DFT results

We ran r²SCAN+rVV10 on Cs6BSb3 [P21/m] and found that its net magnetic moment is 0.00 μB per atom. We ran r²SCAN+U on La3WO7 [P21/m] and found that its net magnetic moment is 0.00 μB per atom. We ran r²SCAN on Fe6AlGe [P4/mmm] and found that its net magnetic moment is 1.84 μB per atom. We ran r²SCAN on Cr3PtN [P-1] and found that its net magnetic moment is 0.00 μB per atom. We ran r²SCAN on CuMgBeAlS4 [Pc] and found that its net magnetic moment is 0.00 μB per atom. We ran GGA-PBEsol on Hf12Pb5B6Bi4 [P-62m] and found that its net magnetic moment is 0.00 μB per atom. When TiPt2Zn [Pmmn] is calculated with r²SCAN, the net magnetic moment is 0.00 μB per atom. We ran r²SCAN+rVV10 on GaAl3As4 [P-43m] and found that its net magnetic moment is 0.00 μB per atom. When CaCoSi2 [P21/m] is calculated with r²SCAN, the net magnetic moment is 0.00 μB per atom. When Mg5Hf3N2 [P-3m1] is calculated with r²SCAN, the net magnetic moment is 0.00 μB per atom. We ran HSE on Tl3Ga3(TeO6)(AsO4)2 [P321] and found that its net magnetic moment is 0.00 μB per atom. We ran r²SCAN on Lu2Sc4ReN8 [C2/m] and found that its net magnetic moment is 0.00 μB per atom. When Bi3SbO8 [P-1] is calculated with r²SCAN, the net magnetic moment is 0.00 μB per atom. We ran r²SCAN on Li3B3C20 [Pm-3n] and found that its net magnetic moment is 0.00 μB per atom. When Y23ScFeSi7 [P1] is calculated with r²SCAN, the net magnetic moment is 0.25 μB per atom. We ran r²SCAN on Ca6Sc2O9 [P-3m1] and found that its net magnetic moment is 0.00 μB per atom. We ran r²SCAN+rVV10 on Cs5Y6CuSe12 [P321] and found that its net magnetic moment is 0.00 μB per atom. When ThMn7Pt24 [Amm2] is calculated with r²SCAN (remark: the magnetic order is undecided), the net magnetic moment is 0.73 μB per atom. We ran rev-vdW-DF2 on AuGa6Br6Cl5 [P1] and found that its net magnetic moment is 0.00 μB per atom. We ran r²SCAN on HfOs [Cmcm] and found that its net magnetic moment is 0.00 μB per atom. When α-sodium ferrite [R-3m] is calculated with r²SCAN, the net magnetic moment is 0.00 μB per atom. Measurements on it find a saturation moment per atom of 1.25 μB (in a saturating field, pulsed-field magnetization to 25 T). We ran r²SCAN on Ni4Al5S [I4/mmm] and found that its net magnetic moment is 0.00 μB per atom. We ran r²SCAN+U+rVV10 on W3Sb2O12 [P63] and found that its net magnetic moment is 0.00 μB per atom. When TlBa2TaNb2O10 [Cmcm] is calculated with r²SCAN, the net magnetic moment is 0.00 μB per atom. We ran r²SCAN on LaPd4Te2 [P42/mnm] and found that its net magnetic moment is 0.00 μB per atom. When NaPO3 [I41/a] is calculated with r²SCAN, the net magnetic moment is 0.00 μB per atom. When Li5AlHF7 [P213] is calculated with r²SCAN, the net magnetic moment is 0.00 μB per atom. When LaInN2 [I-42d] is calculated with HSE, the net magnetic moment is 0.00 μB per atom. We ran GGA-PBEsol on LiRhSn [Cmcm] and found that its net magnetic moment is 0.00 μB per atom. We ran r²SCAN on UNiSi2 [Cmcm] and found that its net magnetic moment is 0.00 μB per atom. When it is measured, the saturation moment per atom is 0.28 μB (CeNiSi2 type). When Li8MgAl10O20 [P-1] is calculated with r²SCAN, the net magnetic moment is 0.00 μB per atom. When AgZr6P3S6 [P-31m] is calculated with r²SCAN, the net magnetic moment is 0.00 μB per atom.